{"formula": "Bi2GaTl", "sg": "P4/mmm", "case": "+2% isotropic strain within the (001) plane", "xc": "PBE", "calculated Eg [eV]": 0.0}
{"formula": "spinel ZnCr2S4", "sg": "Fd-3m", "case": "-1.5% uniaxial strain along [001]", "xc": "LDA", "largest atomic spin magnetic moment [μ_B]": 2.760}
{"formula": "SnCuNi2", "sg": "Fm-3m", "experimental value": "a = 5.932 Å (diffraction)", "xc": "PBE", "a-axis lattice constant [Å]": 5.992, "density [g/cc]": 9.251, "mean distance to the closest neighbouring atom [Å]": 2.595}
{"formula": "TiBiO3", "sg": "R3m", "xc": "PBE", "electronic density of states near the Fermi level (within about 0.4 eV) [states/eV per atom]": 0.566}
{"formula": "HfPtGe2", "sg": "Pmn21", "case": "+2% biaxial strain in the (001) plane, other dimensions held", "xc": "PBE", "electronic density of states near the Fermi level (within about 0.2 eV) [states/eV per atom]": 0.404, "elastic strain energy [meV per atom]": 11.45, "average in-plane normal stress (+ tensile, − compressive) [GPa]": 4.973}
{"formula": "Sc4Ga3BN8", "sg": "Pm", "xc": "PBE", "mean distance d_avg of the 4 nearest atoms from the Sc site [Å]": 2.092}
{"formula": "Cu2InGaO4", "sg": "P-3m1", "case": "+2.4% uniaxial strain along [1-100]", "xc": "PBEsol+U", "remark": "doubtful", "harmonic average of the effective mass of holes over crystal directions [m0]": 2.427}
{"formula": "Ge3ZrSn2O9", "sg": "Cmmm", "xc": "MACE-MPA-0 (machine-learned potential)", "remark": "without LO-TO splitting", "highest-frequency Γ mode without LO–TO splitting [cm⁻¹]": 798}
{"formula": "anatase TiO2", "sg": "I41/amd", "experimental value": "highest zone-centre phonon = 639 cm⁻¹ (anatase, powder, Raman)", "xc": "PBE", "remark": "without LO-TO splitting", "highest-frequency Γ mode without LO–TO splitting [cm⁻¹]": 599}
{"formula": "ordered Ga0.5Al0.5As", "sg": "Cm", "xc": "LDA", "mean distance d_avg of the 4 nearest atoms from the As site [Å]": 2.432}
{"formula": "strontium hydride bromide", "sg": "P4/nmm", "xc": "HSE06@PBE", "calculated minimum direct energy gap [eV]": 4.835}
{"formula": "Pd", "sg": "Fm-3m", "xc": "LAK", "electronic density of states near the Fermi level (within about 0.2 eV) [states/eV per atom]": 2.194, "Fermi velocity averaged over the Fermi surface [10⁵ m/s]": 2.591}
{"formula": "InW3", "sg": "Fm-3m", "xc": "revPBE", "remark": "doubtful: it includes the strain energy of another functional's geometry", "formation energy per atom [eV per atom]": 0.6}
{"formula": "Cs2HgSe2", "sg": "Pbam", "xc": "PBEsol", "formation energy per atom [eV per atom]": -0.9}
{"formula": "CSi2O6", "sg": "C2", "xc": "MACE-MPA-0 (machine-learned potential)", "volume per atom [Å³/atom]": 11}
{"formula": "Ga2SeS", "sg": "P-6m2", "case": "-3.6% biaxial strain in the (0001) plane", "xc": "HSE06@PBE", "calculated minimum direct energy gap [eV]": 3.016}
{"formula": "FePtNi6", "sg": "P4/mmm", "xc": "EAM (force field)", "Voigt–Reuss–Hill shear modulus [GPa]": 70.98, "modulus of elasticity (Hill average) [GPa]": 188.9, "elastic constant C11 [GPa]": 241.7, "elastic constant C12 [GPa]": 158.3, "elastic constant C13 [GPa]": 163.8, "elastic constant C33 [GPa]": 218.4}
{"formula": "Al3P2As", "sg": "P3m1", "xc": "LDA", "remark": "without LO-TO splitting", "highest-frequency Γ mode without LO–TO splitting [cm⁻¹]": 439}
{"formula": "GePbCSn", "sg": "R3m", "xc": "LAK", "remark": "doubtful: it includes the strain energy of another functional's geometry", "formation energy per atom [eV per atom]": 0.8}
{"formula": "AlGa2ScO6", "sg": "R3", "xc": "SevenNet-l3i5 (machine-learned potential)", "K0 [GPa]": 192}
{"formula": "GaPtOsMn", "sg": "F-43m", "xc": "r2SCAN", "remark": "not the ground state", "magnetization M [μ_B/atom]": 1.0}
{"formula": "Co5Ir3", "sg": "Cmm2", "xc": "r2SCAN+rVV10", "electronic density of states near the Fermi level (within about 0.2 eV) [states/eV per atom]": 1.081, "spin polarisation of the electronic states near the Fermi level [%]": -45.79, "largest atomic spin magnetic moment [μ_B]": 2.021}
{"formula": "NbVO4", "sg": "Cmmm", "case": "pressure: 4 GPa", "xc": "AM05", "electronic density of states near the Fermi level (within about 0.2 eV) [states/eV per atom]": 0.575, "spin polarisation of the electronic states near the Fermi level [%]": 81.98, "largest atomic spin magnetic moment [μ_B]": 1.415}
{"formula": "Si3GeN4SeO", "sg": "P1", "case": "-0.75% isotropic strain within the (100) plane", "xc": "PBE", "calculated minimum direct energy gap [eV]": 3.787}
{"formula": "B4 magnesium oxide", "case": "pressure: 3 GPa", "experimental value": "MgO (Fm-3m) at ambient pressure: volume = 9.35 Å³/atom (300 K, diffraction)", "xc": "PBEsol", "volume per atom [Å³/atom]": 11}
{"formula": "ordered PbHf0.5Ti0.5O3", "sg": "Fm-3m", "case": "+2% isotropic strain within the (001) plane", "xc": "LDA", "harmonic average of the effective mass of holes over crystal directions [m0]": 0.405, "elastic strain energy [meV per atom]": 11.33, "average in-plane normal stress (+ tensile, − compressive) [GPa]": 7.226}
{"formula": "TiHfPbCaO6", "sg": "Pm", "xc": "r2SCAN", "remark": "doubtful: the cell's symmetry or starting geometry may have kept it from a lower structure", "volume per atom [Å³/atom]": 13}
{"formula": "lithium iron nitride", "sg": "Ibam", "xc": "PBEsol", "formation energy per atom [eV per atom]": -0.5}
{"formula": "Bi2SeTe2", "sg": "C2/m", "xc": "PBE+D3(BJ)", "mean first-shell distance at the Bi site [Å]": 3.028}
{"formula": "ordered AlTe0.25Se0.25S0.5", "sg": "P3m1", "xc": "MACE-MPA-0+D3(BJ) (machine-learned potential)", "Voigt–Reuss–Hill shear modulus [GPa]": 14.76, "modulus of elasticity (Hill average) [GPa]": 37.87, "elastic constant C11 [GPa]": 59.92, "elastic constant C12 [GPa]": 21.69, "elastic constant C13 [GPa]": 17.62, "elastic constant C33 [GPa]": 36.42}
{"formula": "MgZn2O3", "sg": "P3m1", "case": "-3% biaxial strain in the (0001) plane", "xc": "CHGNet 0.3.0 (machine-learned potential)", "elastic strain energy [meV per atom]": 12.45, "average in-plane normal stress (+ tensile, − compressive) [GPa]": -5.523}
{"formula": "Pd2EuTmGe4", "sg": "Immm", "xc": "PBE+U", "formation energy per atom [eV per atom]": -0.7}